Relaxed structures from a DFT study of K on Mo's site in MoTe2 (P63/mmc)

They can include metastable forms and reference structures, such as a clean host or a free molecule. Learned potentials proposed many of the starting structures, and made any amorphous part.

A periodic cell (KMo17Te36, net moment 3 μB), relaxed in DD-RSH-CAM:
54
Lattice="10.6266 0 0 5.3133 9.2029 0 0 0 14.1809" pbc="T T T"
Te 2.069 0.818 1.618
Te 5.345 0.969 1.598
Te 10.61 4.471 1.625
Te 12.363 7.219 1.601
Te 8.627 0.884 1.691
Te 8.929 7.196 1.681
Te 3.439 4.03 1.818
Te 7.086 4.071 1.805
Te 5.293 7.165 1.81
Mo 3.745 1.901 3.531
Mo 6.9 1.952 3.531
K 10.747 2.126 3.508
Mo 5.261 5.075 3.534
Mo 8.828 5.259 3.539
Mo 12.382 5.356 3.534
Mo 7.205 8.076 3.529
Mo 13.99 8.062 3.534
Mo 10.684 8.217 3.532
Te 3.442 4.03 5.248
Te 7.084 4.067 5.263
Te 5.297 7.166 5.257
Te 2.06 0.83 5.427
Te 8.643 0.895 5.365
Te 10.611 4.441 5.442
Te 8.928 7.198 5.381
Te 5.35 0.966 5.466
Te 12.362 7.214 5.465
Te 7.084 2.046 8.849
Te 10.625 2.043 8.841
Te 5.308 5.109 8.834
Te 8.845 5.11 8.849
Te 12.398 5.11 8.849
Te 7.076 8.172 8.847
Te 14.172 8.18 8.846
Te 3.54 2.045 8.851
Te 10.622 8.18 8.853
Mo 1.77 1.023 10.622
Mo 5.318 1.027 10.624
Mo 8.864 1.028 10.621
Mo 3.551 4.096 10.621
Mo 7.075 4.096 10.621
Mo 10.627 4.091 10.62
Mo 5.314 7.147 10.62
Mo 8.854 7.158 10.621
Mo 12.404 7.161 10.619
Te 3.539 2.044 12.393
Te 7.087 2.046 12.396
Te 10.625 2.043 12.401
Te 5.309 5.108 12.408
Te 8.845 5.108 12.393
Te 12.399 5.11 12.39
Te 7.076 8.17 12.393
Te 10.624 8.175 12.389
Te 14.171 8.177 12.393
